crystal & space group & case & method & remark & result & measured \\
\hline
iridium(223) & Fm-3m & off-cut from (111), not reconstructed & GGA-PBEsol & not checked against measurements & vacuum work function 5.47 eV & Ir (fcc, Fm-3m): work function = 5.27 eV (298 K) \\
cobalt monosilicide(110) & P2$_{1}$3 & outer planes as cut: Si/CoSi/Co/Co at depths of 0.0/0.6/1.2/1.5 Å & rev-vdW-DF2 & not checked against measurements & vacuum work function 5.14 eV & CoSi (P213): work function = 4.87 eV (polycrystal) \\
Pt2Si & I4/mmm & (001) surface, outer planes as cut: Si/Pt2/Si/Pt2 at depths of 0.0/1.5/3.0/4.5 Å, axes: 4.0 × 4.0 × 6.0 Å & r2SCAN+rVV10//rev-vdW-DF2 & not checked against measurements & vacuum work function 5.03 eV & Pt2Si (I4/mmm): work function = 5.17 eV (photoemission in ultrahigh vacuum) \\
Cu(100) with 1/4 ML of substitutional Ta in the topmost layer & - & - & RPBE & the added element's arrangement is assumed & vacuum work function 4.11 eV & - \\
one layer of pseudomorphic Pt on W(110) & - & - & r2SCAN+rVV10 & the added element's arrangement is assumed & vacuum work function 4.88 eV & - \\
nickel monoaluminide(201) & Pm-3m & unreconstructed stepped surface with Al-terminated (100) terraces, edge termination favoured by PBEsol at midpoint chemical potentials, minimum coordination number 8 (on Al), Al-deficient by 0.5 atoms per period vs. bulk and terraces & LDA on rescaled PBEsol geometries & not checked against measurements & vacuum work function 4.51 eV & NiAl (Pm-3m): work function = 4.8 eV (single crystal, (110) face) \\
aluminium & Fm-3m & (111) cleavage through a layer of interstitial H, 1 H per 3 primitive in-plane unit cells (planar density 4.84 × 10¹⁴ cm⁻²), electrically neutral cell, cleaved between layers initially 2.30 Å apart, H on the relaxed fracture surface & r²SCAN & - & vacuum work function (of the face with H) 3.95 eV & - \\
rhodium monosilicide(101) & Pnma & outer planes as cut: Rh2/Si/Si/Si at depths of 0.0/0.2/0.7/1.8 Å, axes: 5.6 × 3.1 × 6.4 Å & r2SCAN+rVV10//rev-vdW-DF2 & not checked against measurements & vacuum work function 4.56 eV & - \\
cobalt disilicide(110) & - & fluorite structure, unreconstructed, vicinal to (111), terraces terminated by a complete Si-Co-Si trilayer, second most stable edge termination in PBEsol at mid-range chemical potentials, lowest-coordinated atom 3-fold Si, Si excess of 1 per period relative to bulk plus terraces & LDA on rescaled PBEsol geometries & not checked against measurements & vacuum work function 5.08 eV & - \\
single pseudomorphic atomic layer of Pt on Ru(0001) & - & - & r2SCAN+rVV10 & the added element's arrangement is assumed & vacuum work function 5.62 eV & - \\
RuAl & Pm-3m & (3 -1 1) surface, unreconstructed, vicinal to Al-ended (100), third lowest-energy edge termination in PBEsol at midway chemical potentials, whose least coordinated atom is Al with 7 neighbours, with 1 fewer Al atom per period than the crystal and its terraces would have & RPBE on rescaled PBEsol geometries & not checked against measurements & vacuum work function 4.14 eV & - \\
Rh2Si & Pnma & (110) surface, outer planes as cut: Rh/Rh/Rh/Rh at depths of 0.0/0.4/0.6/1.0 Å, axes: 5.5 × 3.9 × 7.4 Å & rev-vdW-DF2 & not checked against measurements & vacuum work function 4.81 eV & - \\
NiSi & Pnma & (101) surface, outer planes as cut: Si/Si/Si/Si at depths of 0.0/0.6/1.4/2.0 Å, axes: 5.2 × 3.4 × 5.6 Å & optB88-vdW//rev-vdW-DF2 & not checked against measurements & vacuum work function 4.92 eV & NiSi (Pnma): work function = 4.82 eV \\
nickel disilicide(311) & Fm-3m & outer planes as cut: Si/Ni/Si/Si at depths of 0.0/0.4/0.8/1.6 Å & rev-vdW-DF2 & not checked against measurements & vacuum work function 5.04 eV & NiSi2 (Fm-3m): work function = 5.03 eV \\
niobium disilicide(10-12) & P6$_{4}$22 & outer planes as cut: NbSi/Nb/NbSi/Si at depths of 0.0/0.5/0.9/1.3 Å & r2SCAN+rVV10//rev-vdW-DF2 & not checked against measurements & vacuum work function 3.86 eV & NbSi2 (P6222): work function = 4.18 eV (298 K) \\
molybdenum(311) & Im-3m & off-cut from (211), not reconstructed & r2SCAN+rVV10 on rescaled PBEsol geometries & not checked against measurements & vacuum work function 3.98 eV & Mo (Im-3m): work function = 4.28 eV (average of widely scattered measurements) \\
nitrogen adsorbed on Rh(111) at a coverage of 0.25 monolayer & - & - & r2SCAN+rVV10 & the slab's magnetism may be an artefact; the added element's arrangement is assumed & vacuum work function 5.67 eV & - \\
WAl5 & P6322 & (10-11) surface, outer planes as cut: Al/Al/Al/W at depths of 0.0/0.3/0.7/1.0 Å & rev-vdW-DF2 & not checked against measurements; the surface reconstructs far from this termination & vacuum work function 4.42 eV & - \\
TiN(111), with a full layer of O in the places of the next N & - & - & r2SCAN+rVV10 & an idealized termination & vacuum work function 5.64 eV & - \\
iridium monosilicide(100) & Pnma & outer planes as cut: Si/Ir2/Si/Si at depths of 0.0/1.0/2.0/2.8 Å, axes: 5.6 × 3.3 × 6.3 Å & optB88-vdW//rev-vdW-DF2 & not checked against measurements & vacuum work function 5.14 eV & IrSi (Pnma): work function = 5.08 eV (photoemission in UHV) \\
vanadium disilicide(10-13) & P6$_{2}$22 & outer planes as cut: Si/Si2/V/Si2 at depths of 0.0/0.3/0.6/0.9 Å & RPBE//rev-vdW-DF2 & not checked against measurements & vacuum work function 4.61 eV & VSi2 (P6422): work function = 4.63 eV (photoemission in ultrahigh vacuum) \\
AlCu(100) & C2/m & outer planes as cut: Al/Al/Cu/Cu at depths of 0.0/0.3/1.2/1.3 Å, axes: 12.1 × 4.1 × 6.9 Å & RPBE//rev-vdW-DF2 & not checked against measurements & vacuum work function 3.95 eV & - \\
niobium trialuminide(001) & I4/mmm & outer planes as cut: Al2/AlNb/Al2/AlNb at depths of 0.0/2.2/4.3/6.5 Å, axes: 3.8 × 3.8 × 8.6 Å & RPBE//rev-vdW-DF2 & not checked against measurements & vacuum work function 4.18 eV & - \\
moly disilicide & - & (4 3 -1) face, C11b structure, unreconstructed, vicinal to (110), second lowest-energy edge termination in PBEsol at midway chemical potentials, whose least coordinated atom is Si with 5 neighbours, with 1 more Si atom per period than the crystal and its terraces would have & LDA on rescaled PBEsol geometries & not checked against measurements & vacuum work function 4.74 eV & - \\